First-principles data

tetragonal NiZnC4N4 (P42/mcm) / PET-OMat-S (machine-learned potential) (remark: without LO-TO splitting) / top zone-centre optical mode 2255 cm⁻¹ [expt.: highest zone-centre phonon 2214 cm⁻¹ (powder, Raman spectroscopy)]
CaCe2O4 (Fd-3m) / MACE-MPA-0+D3(BJ) (machine-learned potential) (remark: without LO-TO splitting) / top zone-centre optical mode 392 cm⁻¹
rhombohedral Mg4RhPd2Ag (R-3m) / SevenNet-0 (machine-learned potential) (remark: without LO-TO splitting) / top zone-centre optical mode 248 cm⁻¹
hexagonal VNiGa (P63/mmc) / PBEsol (remark: without LO-TO splitting) / top zone-centre optical mode 288 cm⁻¹
tetragonal Ti3Ru5 (P4/mmm) / PBEsol (remark: without LO-TO splitting) / top zone-centre optical mode 348 cm⁻¹
CoPt3Fe12 (P4/mmm) / EAM (force field) (remark: doubtful: it relaxed to a cell whose proportions differ from the given one's by over 8%; without LO-TO splitting) / top zone-centre optical mode 322 cm⁻¹
hexagonal LuCuO2 (P63/mmc) / r2SCAN (remark: without LO-TO splitting) / top zone-centre optical mode 747 cm⁻¹
orthorhombic Cr2TaMoC4 (Pmm2) / MACE-MPA-0 (machine-learned potential) (remark: without LO-TO splitting) / top zone-centre optical mode 571 cm⁻¹
monoclinic Tl4AsP3S8Se8 (C2) / PET-OMat-S (machine-learned potential) (remark: without LO-TO splitting) / top zone-centre optical mode 548 cm⁻¹
tetragonal Sc2BC2 (I4/mmm) / MACE-MPA-0 (machine-learned potential) (remark: without LO-TO splitting) / top zone-centre optical mode 1326 cm⁻¹
rhombohedral CdGeO3 (R-3c) / SevenNet-l3i5 (machine-learned potential) (remark: without LO-TO splitting) / top zone-centre optical mode 699 cm⁻¹
orthorhombic Ga2AlN2As (Imm2) / MACE-MPA-0 (machine-learned potential) (remark: doubtful: it relaxed to a cell whose proportions differ from the given one's by over 8%; without LO-TO splitting) / top zone-centre optical mode 536 cm⁻¹
trigonal Sr3ZrFeRuO9 (P3m1) / MACE-MPA-0 (machine-learned potential) (remark: without LO-TO splitting) / top zone-centre optical mode 764 cm⁻¹
Sc5Ga2C3 (R-3m) / MACE-MPA-0 (machine-learned potential) (remark: without LO-TO splitting) / top zone-centre optical mode 546 cm⁻¹
hexagonal Nb2RuTi3 (P63/mmc) / PET-OMat-S (machine-learned potential) (remark: without LO-TO splitting) / top zone-centre optical mode 410 cm⁻¹
tetragonal Hf3Sb4 (I4/mmm) / PET-OMAD-S (machine-learned potential) (remark: without LO-TO splitting) / top zone-centre optical mode 176 cm⁻¹